Computed values

* Ag2PbSiS2Se2 (space group Fmm2): SCAN reciprocal of the direction-averaged inverse hole effective mass 0.619 m₀
* CaAlF6 (space group Fm-3m): vdW-DF3-opt1 volume per atom 16 Å3/atom
* HfSc3Ta4Ga4 (space group I4mm): LDA electronic density of states near the Fermi level (within about 0.4 eV) 0.779 states/eV per atom
* GaSbTa2O8 (space group P2): HSE06 theoretical band gap 3.2 eV
* TiRuCu4 (space group F-43m): HSE06 electronic density of states near the Fermi level (within about 0.2 eV) 0.665 states/eV per atom
* Ti2MoSn (space group P4/mmm): PBEsol ΔEf -0.4 eV per atom
* Sr3BrCl5 (space group Amm2): MS2 theoretical minimum vertical band gap 5.572 eV
* CGe3Si8 (space group P3m1): HSE06 (remark: doubtful: it includes the strain energy of another functional's geometry) ΔEf 0.2 eV per atom
* MgAg2SiS4 (space group I-42m): PET-OMAD-S (machine-learned potential) volume per atom 21 Å3/atom
* MgScAlHfN4 (space group P2/m): r2SCAN volume per atom 10 Å3/atom
* CuAu2AsTe4 (space group I-42m): MACE-MPA-0 (machine-learned potential) bulk modulus 42 GPa
* CaV2PdO8 (space group P-3): TASK theoretical minimum vertical band gap 2.314 eV
* LaNaOTe (space group P4/nmm), cell parameters taken from LaNaOSe: BEEF-vdW (remark: without LO-TO splitting) highest Γ-point phonon frequency 441 cm-1
* RbAg2CuS2 (space group I4/mmm), on the lattice of RbNa2CuS2: HSE06 theoretical minimum vertical band gap 1.883 eV
* CdHgTe2 (space group P-4m2), superlattice period 4 + 4: LDA theoretical band gap 0.0 eV
* MgS (space group P4/nmm): HSE06+D3 volume per atom 20 Å3/atom; vs experiment: MgS (Fm-3m): volume 17.61 Å³/atom (diffraction)